First-principles data

At the G₀W₀@r2SCAN level, Tm₈C₃S₆ (space group P-31m) (against: TiO2) (remark: 4f levels left out) shows a calculated band gap by G0W0 of 0.88 eV.

At the G₀W₀@r2SCAN level, Ca₃GeO₄(O₂) (space group Pnma) shows a calculated band gap by G0W0 of 6.07 eV.

According to G₀W₀@r2SCAN, chalcopyrite MgSiAs₂ (against: water) has a calculated band gap by G0W0 of 2.09 eV. As measured, MgSiAs2 (I-42d) has an optical gap of 1.83 eV (at an unstated temperature).

At the G₀W₀@r2SCAN level, SnMoO₄F₂ (space group P-1) shows a calculated band gap by G0W0 of 5.32 eV.

At the G₀W₀@r2SCAN level, Ba₄Nb₂O₉ (space group P6₃/m) shows a calculated band gap by G0W0 of 5.66 eV.

At the G₀W₀@r2SCAN level, Bi2CrV2WO14 (space group P-1) shows a calculated band gap by G0W0 of 2.57 eV.

According to G₀W₀@r2SCAN, CsScO2 (space group P63/mmc) has a calculated band gap by G0W0 of 4.47 eV.

According to G₀W₀@r2SCAN, LaAcO₂(O₂) (space group C2/m) has a calculated band gap by G0W0 of 5.96 eV.

At the G₀W₀@r2SCAN level, ScGeH3CO3 (space group R-3) shows a calculated band gap by G0W0 of 7.03 eV.

According to G₀W₀@r2SCAN, Ba3Ge2H2O6 (space group R-3m) has a calculated band gap by G0W0 of 6.61 eV.

At the G₀W₀@r2SCAN level, w-AlN shows a calculated band gap by G0W0 of 6.37 eV. As measured, it has a band gap of 6.23 eV (wurtzite, direct).

According to G₀W₀@r2SCAN, BaCaSi₂N₄ (space group P2₁/c) has a calculated band gap by G0W0 of 5.04 eV.